At the DFT-r2SCAN level, pyrite-type PtBi2 (space group Pa-3) shows a shear modulus of 35 GPa and a Young's modulus of 92 GPa.
According to DFT-r2SCAN, CLu3Si (space group Pm-3m) has a shear modulus of 80 GPa and a Young's modulus of 189 GPa.
According to DFT-r2SCAN, barium metaborate (space group C2) has a shear modulus of 29 GPa and a Young's modulus of 76 GPa. Experiment gives BaB2O4 (β, R3) a shear modulus of 11 GPa and a Young's modulus of 30 GPa.
At the DFT-r2SCAN level, ZrN2 (space group I4/mcm) shows a shear modulus of 159 GPa and a Young's modulus of 400 GPa.
At the r2SCAN+rVV10 level, thallic fluoride (space group Pnma) shows a shear modulus of 37 GPa and a Young's modulus of 98 GPa.
At the DFT-r2SCAN level, yttrium oxysulphate (space group C2/c) shows a shear modulus of 52 GPa and a Young's modulus of 139 GPa.
At the DFT-r2SCAN level, full-Heusler Fe2GaTa shows a shear modulus of 98.7 GPa and a Young's modulus of 246 GPa.
At the DFT-r2SCAN level, IrLaPb (space group P-62m) shows a shear modulus of 29.4 GPa and a Young's modulus of 81 GPa.
At the DFT-r2SCAN level, V2MoSi6 (space group C222) shows a shear modulus of 166 GPa and a Young's modulus of 390 GPa.
According to DFT-r2SCAN, D023 ZrAl3 (space group I4/mmm) has a shear modulus of 91 GPa and a Young's modulus of 214 GPa. As measured, it has a Young's modulus of 200 GPa (295 K, Berkovich nanoindentation).
At the DFT-r2SCAN level, Pt4Ru4Sb (space group Pmma) shows a shear modulus of 99.7 GPa and a Young's modulus of 262 GPa.
At the DFT-r2SCAN level, Cd2PdRh (space group Fm-3m) shows a shear modulus of 55 GPa and a Young's modulus of 145 GPa.
At the DFT-r2SCAN level, thortveitite-type Sc2Ge2O7 (space group C2/m) shows a shear modulus of 61 GPa and a Young's modulus of 161 GPa.
According to r2SCAN+rVV10, NaVSi2O6 (space group C2/c) has a shear modulus of 75 GPa and a Young's modulus of 189 GPa.
According to DFT-r2SCAN, InPtTh (space group Pnma) has a shear modulus of 30 GPa and a Young's modulus of 83 GPa.
At the DFT-r2SCAN level, ScCoSi (space group P63/mmc) shows a shear modulus of 81 GPa and a Young's modulus of 198 GPa.